Calculated properties

We ran PBEsol+D3(BJ) on a Bi-for-Ge substitution (BiGe) (next to 2 Ge and 2 Sn) in ordered Sn0.5Ge0.5 in Cm, no. 8 (1 in every 18 substituted) (remark: doubtful: it includes the strain energy of another functional's geometry) and found that its energy of substitution is 0.6 eV.
When NiAuSn6 in C2/m, no. 12 is calculated with hybrid DFT (HSE06) (remark: doubtful), the electronic DOS in a window of about ±0.4 eV centered on the Fermi energy is 0.391 states/eV per atom.
When ordered Hf0.5Ti0.5Te3 in P1, no. 1 is calculated with rVV10, the mean atomic volume is 29 Å³ per atom.
When a Hf-for-Sc substitution (HfSc) in BaScAu in P4/nmm, no. 129 (1 in every 8 substituted) is calculated with DFT (r2SCAN), the energy of substitution is 0.6 eV.
We ran r2SCAN+rVV10 on a Mn-for-Hg substitution (MnHg) in montroydite (mercuric oxide) (1 in every 16 substituted) and found that its unit-cell edge length a is 6.714 Å, its unit cell dimension b is 5.304 Å, its lattice parameter c is 3.488 Å, its ⟨d_NN⟩ (dopant site, 2-fold coordination) is 1.871 Å and its relative change in volume per atom is -3.128 %.
When C substituting for N in V3Ga2N in P4132 (1 in 4) is calculated with DFT (PBEsol), the energy of substitution is 1.4 eV.
We ran rVV10 on an atomically thin sheet of molybdenum ditelluride (MoTe2) in P63mc, no. 186 (3L) (remark: doubtful) and found that its EA is 4.0 eV. Experimentally, MoTe2 (P63/mmc) has an electron affinity of 4.14 eV (film, 5.6 nm, UPS valence edge combined with the Tauc gap).
When the (110) Rb2ReBr6 surface in Fm-3m, no. 225 (11.1 Å thick film) is calculated with DFT (r2SCAN) (remark: not the ground state), the maximum atom-resolved spin moment is 2.204 Bohr magnetons.
We ran AM05 on an Ag-for-Ni substitution (AgNi) in Ni2AuSn4 in R-3m, no. 166 (1 in every 8 substituted) and found that its electronic DOS in a window of about ±0.4 eV centered on the Fermi energy is 0.392 states/eV per atom.
We ran DFT (PBEsol) on ZrTa2NbN4 in P-6m2, no. 187 and found that its incompressibility is 330 GPa.
We ran DFT (r2SCAN) on Rb2TeBr4I2 in I4/m, no. 87 and found that its hole effective mass (harmonic mean over directions) is 1.182 mₑ.
We ran DD-RSH-CAM on a Rb-for-Sr substitution (RbSr) in strontium dialuminate (SrAl4O7) in C2/c, no. 15 (1 in every 4 substituted) (remark: doubtful) and found that its calculated widest band gap in the vicinity of the Fermi level is 5.168 eV. Measurements on SrAl4O7 (C2/c) find an optical gap of 5.11 eV (powder, doped with 15% Dy3+, combustion synthesis, UV absorption).